- CdBe3S3Se (space group Pmm2): mBEEF volume 17.5 Å³/atom
- rhombohedral Sn3Si2 (space group R-3m), +2% biaxial strain parallel to (0001): GFN1-xTB (tight binding) volume 29.3 Å³/atom
- hexagonal LaTlSeTe (space group P-6m2): mBEEF volume 35.8 Å³/atom
- orthorhombic InAl3SbAs3 (space group Pmm2): BEEF-vdW volume 26.8 Å³/atom
- Fe5Co2Ni (space group I4/mmm), +2% biaxial strain in the (001) plane: DFT-PBEsol volume 11.2 Å³/atom
- trigonal Ga7AlSe5S3 (space group P3m1), +2.25% biaxial strain parallel to (0001): r2SCAN+D3(BJ) volume 24.1 Å³/atom
- triclinic Fe8Pt6CoPd (space group P-1), at p = 10 GPa: CHGNet 0.3.0 (machine-learned potential) volume 12.4 Å³/atom
- monoclinic HfPtS4 (space group P2/m): rev-vdW-DF2 volume 20.3 Å³/atom
- cubic Ti3Sn (space group Pm-3m): HISS volume 17.8 Å³/atom
- Sr2SnO4 (space group P42/ncm): DFT-PBEsol volume 14.9 Å³/atom
- tetragonal TiRu4Al3 (space group P4/mmm): DFT (r2SCAN) volume 13.6 Å³/atom
- tetragonal PdIn6 (space group P4/mmm): hybrid DFT (HSE06) volume 24.8 Å³/atom
- tetragonal YRh2B2C (space group I4/mmm), at p = 20 GPa: r2SCAN+SOC volume 11.3 Å³/atom
- tetragonal MnN (space group I4/mmm), -2% biaxial strain parallel to (100): DFT (r2SCAN) volume 8.9 Å³/atom
- LaRuSnSi (space group P21/m): DFT (r2SCAN) volume 21.7 Å³/atom
- hexagonal Nb2VMn3 (space group P63/mmc), FM configuration: rVV10 (remark: doubtful) volume 14.0 Å³/atom
- Cs3NaTe4 (space group Immm), -1.6% uniaxial strain along [001]: DFT-PBEsol volume 46.8 Å³/atom
- NaSr3Ta2O9 (space group P-3m1): DFT-PBEsol volume 13.5 Å³/atom
- cubic Sr2UCdO6 (space group Fm-3m): MACE-MPA-0 (machine-learned potential) volume 16.1 Å³/atom
- monoclinic Ni3S (space group C2/m): DFT (r2SCAN) volume 11.7 Å³/atom
- cubic TaNbW2 (space group Fm-3m): PET-MAD-S 1.6 (machine-learned potential) volume 16.9 Å³/atom
- orthorhombic W2MoCo3 (space group Pmm2), at p = 6 GPa: r2SCAN+rVV10 volume 12.6 Å³/atom
- monoclinic Mo2HfSe6 (space group C2/m): rev-vdW-DF2 volume 22.1 Å³/atom
- WMo2TiSe8 (space group P3m1), +3.6% uniaxial strain along [11-20]: HSE06+D3(BJ) volume 19.7 Å³/atom
- triclinic C4N5S3 (space group P-1): HSE06+D3(BJ) volume 13.5 Å³/atom; vs experiment: volume 14.26 Å³/atom (293 K, diffraction)
- Li2ZnBr2I2 (space group P1), +1% uniaxial strain along [010]: DFT (r2SCAN) volume 31.3 Å³/atom
- monoclinic In2Se (space group C2/m), +2.4% biaxial strain parallel to (100): PET-OMAD-S (machine-learned potential) volume 26.6 Å³/atom
- tetragonal PbSn2Mg2Te5 (space group I4mm): hybrid DFT (HSE06) volume 30.4 Å³/atom
- MgCdHg2Se4 (space group P3m1), P3m1 order with 10% unlike pairs: DFT-PBEsol volume 28.1 Å³/atom
- rhombohedral BaReF6 (space group R-3m): SevenNet-0 (machine-learned potential) volume 15.5 Å³/atom
- tetragonal Al3Mo2Cu (space group P4/mmm): r2SCAN+D3(BJ)-ATM volume 14.6 Å³/atom
- monoclinic VSn2TaTe7Se (space group Pm): r2SCAN+rVV10 volume 29.3 Å³/atom